Computed values

Formula & Symmetry & System & experimental value & Functional & Result \\
\hline
smithsonite (ZnCO3) & R-3c & - & volume = 9.39 Å³/atom (diffraction) & SCAN & atomic volume 9.3 Å³/atom \\
MnCoPtNi & Pmmm, orthorhombic & -0.75% biaxial strain in the (100) plane & - & PBEsol & a 3.613 Å; b lattice parameter 3.590 Å; cell parameter along the c axis 3.651 Å; ρ_calc 12.89 g/cc; ⟨dNN⟩ 2.546 Å; shortest Pt nearest-neighbour distance 2.546 Å \\
ordered W0.25Mo0.75O3 & Pm, monoclinic & +1.5% biaxial strain in the (001) plane & - & rVV10 & atomic volume 13.0 Å³/atom \\
NdMnAl9 & P63/mmc & - & - & PBE & atomic volume 17.8 Å³/atom \\
InGa7Se8 & P3m1 & +3.6% shear strain between [1-100] and [0001] & - & r²SCAN+D3(BJ) & ⟨dNN⟩ 2.467 Å; shortest In nearest-neighbour distance 2.591 Å; longest In bond length in the first coordination shell 2.606 Å \\
W2BSi & P-6m2 & - & - & PBEsol & calculated bandgap 0.00 eV \\
GaTe & - & two-dimensional crystal, -1% biaxial strain in its plane & - & PBEsol & CBM effective mass 0.27 m_0 \\
MgCd2PAs & P3m1 & +3.6% uniaxial strain along [11-20], other dimensions held & - & PBEsol & ⟨dNN⟩ 2.705 Å; shortest Cd nearest-neighbour distance 2.650 Å; longest Cd bond length in the first coordination shell 3.076 Å \\